Simulation summary

r2SCAN meta-GGA gives TiFeCo (space group Imma) an enthalpy of formation of -0.23 eV per atom.

HSE06 hybrid DFT predicts that rhombohedral Zn₂In₂O₅ (space group R3m) has an enthalpy of formation of -1.51 eV per atom.

r2SCAN meta-GGA gives triclinic WMoO₆ (space group P1) an enthalpy of formation of -2.18 eV per atom.

r2SCAN0 predicts that rhombohedral ScInF₆ (space group R3̄) has an enthalpy of formation of -3.65 eV per atom.

r2SCAN+rVV10 predicts that rhombohedral CsZrTe₂ (space group R3̄m) has an enthalpy of formation of -1.17 eV per atom.

r2SCAN meta-GGA predicts that tetragonal ScHf₂InN (space group P4/mmm) has an enthalpy of formation of -0.96 eV per atom.

HSE06+D3 predicts that tetragonal Ba₂CuMgO₂SeF (space group P4/nmm) has an enthalpy of formation of -2.54 eV per atom.

OFR2 gives Ni3ZnGa3Ge (space group R-3m) an enthalpy of formation of -0.32 eV per atom.

r2SCAN meta-GGA predicts that TaS2Br2 (space group Fddd) has an enthalpy of formation of -0.94 eV per atom.

r2SCAN meta-GGA predicts that tetragonal Co₄Ni₅ (space group I4/mmm) has an enthalpy of formation of 0.00 eV per atom.

r2SCAN meta-GGA predicts that TlIn15Sn16O56 (space group R-3m) has an enthalpy of formation of -1.73 eV per atom.

r2SCAN meta-GGA predicts that Ba3SnSi2O8 (space group P-3m1) has an enthalpy of formation of -2.87 eV per atom.

r2SCAN meta-GGA gives orthorhombic MgZnAl₄As₄Te₂ (space group Pmn2₁) an enthalpy of formation of -0.63 eV per atom.

r2SCAN meta-GGA predicts that orthorhombic Ba₃GaN₃ (space group Cmcm) has an enthalpy of formation of -0.64 eV per atom.

r2SCAN+rVV10 predicts that monoclinic CaSi₂O₅ (space group P2₁/c) has an enthalpy of formation of -3.19 eV per atom. In experiments on CaSi2O5 (P-1), the formation enthalpy is -2483 kJ/mol (by high-temperature oxide melt calorimetry).

r2SCAN meta-GGA predicts that orthorhombic NiOsIr (space group Imm2) has an enthalpy of formation of 0.01 eV per atom.

r2SCAN meta-GGA gives triclinic MnAl₃₀GeO₄₈ (space group P1) an enthalpy of formation of -3.11 eV per atom.

r2SCAN meta-GGA predicts that monoclinic stannic carbonate (Sn(CO₃)₂) (space group P2₁/c) has an enthalpy of formation of -1.50 eV per atom.

r2SCAN meta-GGA gives cubic LiPt₄Sn₇ (space group P4̄3m) an enthalpy of formation of -0.51 eV per atom.

r2SCAN+rVV10 gives orthorhombic Ba₃AlO₃NH₂ (space group Fmm2) an enthalpy of formation of -2.16 eV per atom.

r2SCAN meta-GGA gives tetragonal BeInAlSiP₄ (space group I4̄) an enthalpy of formation of -0.47 eV per atom.

r2SCAN meta-GGA gives triclinic Mg₅Zn₃WSi₃O₁₇ (space group P1) an enthalpy of formation of -2.59 eV per atom.

r2SCAN+rVV10 gives cubic Ba₁₂Ag₆Sn (space group Im3̄) an enthalpy of formation of -0.24 eV per atom.

r2SCAN meta-GGA predicts that orthorhombic AgCr₂F₇ (space group Pnma) has an enthalpy of formation of -2.72 eV per atom.

r2SCAN meta-GGA predicts that orthorhombic Nb₄CoGa (space group Cmmm) has an enthalpy of formation of -0.20 eV per atom.

r2SCAN meta-GGA predicts that tetragonal CuPb₂Sn (space group I4/mcm) has an enthalpy of formation of 0.08 eV per atom.

r2SCAN meta-GGA gives rhombohedral FeAu₆HgBi₄Sb₁₂ (space group R3̄) an enthalpy of formation of 0.02 eV per atom.

r2SCAN meta-GGA predicts that orthorhombic CaCo₂Si₂ (space group Pnma) has an enthalpy of formation of -0.31 eV per atom.

r2SCAN+rVV10 predicts that triclinic Mg₈Hg₃MoTe₁₂ (space group P1) has an enthalpy of formation of -0.62 eV per atom.

r2SCAN meta-GGA gives tetragonal La₂₂GdThO₃₂Cl₈ (space group P4mm) an enthalpy of formation of -3.56 eV per atom.

r2SCAN meta-GGA predicts that Mn2FeB2 (space group P4/mbm) has an enthalpy of formation of -0.34 eV per atom.

r2SCAN meta-GGA gives Sc4MgCu4Zn (space group P4/m) an enthalpy of formation of -0.25 eV per atom.